First-principles data

- orthorhombic Ca5In2Sb6 (Pbam): r2SCAN+rVV10 volume 30.2 Å³ per atom
- tetragonal AlGaMg (I4_1/amd): r2SCAN volume 17.8 Å³ per atom
- ZnInPS (R3m): B3LYP volume 24.1 Å³ per atom
- rock-salt CV (Fm-3m), no spin: r2SCAN volume 8.9 Å³ per atom [experiment: CV (Fm-3m): volume = 9.14 Å³/atom (diffraction)]